Computed values

Task: estimate the HSE06 result for the point defect Ge$_{P}$ (next to 4 Ga) in InGa$_2$P$_2$Sb in Imm2 (1 in every 10 substituted).
Answer: substitutional energy 1.09 eV

Task: estimate the HISS+SOC result for the (101) surface of Ba3Lu2O6 in I4/mmm (12.6 Å film).
Answer: CBM depth below vacuum 0.98 eV

Q: What does r²SCAN+rVV10 give for an isolated sheet of SnGeS$_2$Se$_2$ in P2$_1$/m (3-layer) (remark: doubtful)?
A: The CBM depth below vacuum is 5.80 eV.

Q: What does BEEF-vdW give for the point defect I$_{Cl}$ in Tl$_2$InTiCl$_6$ in R$\bar{3}$ (1 in every 18 substituted)?
A: The M$_{tot}$ per cell is 3 μB and the highest spin magnetic moment among all atomic sites is 0.883 μB.

Q: What does PET-OMAD-S (machine-learned potential) give for the (100) facet of Y$_5$Bi$_4$Se in I4/m (4.8 Å thick film)?
A: The E$_{surf}$ is 0.79 J m⁻².

Task: estimate the HSE06 result for the point defect Sb$_{S}$ (site 1 of 2) in CsCoS$_2$ in Immm (1 in every 16 substituted) (remark: doubtful: the cell isn't fully relaxed).
Answer: density of electronic states g(E) within roughly 0.4 eV on either side of the Fermi level 0.020 states/eV per atom, M$_{tot}$ per cell 27 μB and highest spin magnetic moment among all atomic sites 2.752 μB

Q: What does PBEsol give for the (110) facet of niobium nitride (NbN) in I4$_1$md (7.1 Å thick film)?
A: The E$_{surf}$ is 3.09 J m⁻².

Task: estimate the HISS result for FePdNi$_6$ in P$\bar{6}$m2.
Answer: highest spin magnetic moment among all atomic sites 3.408 μB

Task: estimate the r2SCAN result for Mo$_3$InS$_3$ in P6$_3$/m.
Answer: mean atomic volume 20.8 Å3/atom

Q: What does HSE06 give for the point defect Pt$_{Au}$ in Ti$_3$Ni$_2$Au$_3$ in P$\bar{6}$2m (1 in every 9 substituted)?
A: The substitutional energy is -1.12 eV.

Q: What does PET-MAD-S 1.6 (machine-learned potential) give for gold (Au) in R$\bar{3}$m?
A: The mean atomic volume is 17.9 Å3/atom.
Measurements on Au (Fm-3m) find a volume of 16.88 Å³/atom (293 K, diffraction).

Q: What does HSE12 give for La2Pt4PdGa3 in C222?
A: The density of electronic states g(E) within roughly 0.4 eV on either side of the Fermi level is 0.336 states/eV per atom.

Q: What does rVV10 give for As substituting for S (next to 1 Mo and 2 Re) in NbMo2ReS8 in Pmm2 (1 in 16)?
A: The substitutional energy is 0.42 eV.

Q: What does HISS give for an isolated sheet of silicon monosulfide (SiS) in Cmc2$_1$ (1-layer)?
A: The computed direct band gap is 1.369 eV.

Task: estimate the PBEsol result for the point defect P$_{Al}$ (q = 0) (site 1 of 5) in In$_2$Al$_5$P$_4$As$_3$ in R3m (42-atom host supercell, chemical potentials taken from the elemental phases).
Answer: formation enthalpy 2.67 eV

Task: estimate the PBEsol result for the point defect H$_{i}$ (q = 0) in Mg$_2$CdZn$_2$O$_5$ in R$\bar{3}$m (40-atom host supercell, chemical potentials taken from the elemental phases).
Answer: formation enthalpy 1.74 eV

Q: What does PBEsol give for palladium(II) oxychloride (Pd$_2$OCl$_2$) in I4$_1$/amd?
A: The orientationally averaged effective hole mass (harmonic average) is 1.618 m0.

Q: What does HSE06 give for the point defect V$_{Ag}$ (q = 0) in Au$_2$AgAlTe$_4$ in I$\bar{4}$2m (32-atom host supercell, chemical potentials taken from the elemental phases) (remark: doubtful: it includes the strain energy of another functional's geometry)?
A: The formation enthalpy is 1.09 eV.

Task: estimate the HSE06 result for Cu$_3$InO$_6$ in Cmmm.
Answer: density of electronic states g(E) within roughly 0.4 eV on either side of the Fermi level 0.004 states/eV per atom and highest spin magnetic moment among all atomic sites 1.087 μB

Task: estimate the HSE06 result for the (110) facet of Ba$_2$MgAu in P4/mmm (5.7 Å thick film).
Answer: computed band gap E$_g$ 0.00 eV

Task: estimate the PBEsol result for the (101) facet of Sr$_4$IrAu in P4/mmm (12.7 Å thick film).
Answer: workfunction 2.62 eV

Task: estimate the PBEsol+DMFT result for a film, in (0001) orientation, of Fe$_2$Co$_2$Ge (slab thickness of about 12 Å, indexed in the ordered cell, Fe atoms nearest the surface replaced with Mn).
Answer: largest local d moment surviving at long times in the paramagnet 3.775 μB and largest instantaneous d-shell magnetic moment 3.878 μB

Q: What does r²SCAN+rVV10 give for the (010) surface of HfTiV2O8 in Cmmm (9.9 Å film) (remark: doubtful: it includes the strain energy of another functional's geometry)?
A: The E$_{surf}$ is 1.00 J m⁻².

Task: estimate the r2SCAN result for the point defect V$_{Cu}$ (q = 0) in HfPd$_2$Cu in P4/mmm (32 atoms per supercell).
Answer: density of electronic states g(E) within roughly 0.4 eV on either side of the Fermi level 0.310 states/eV per atom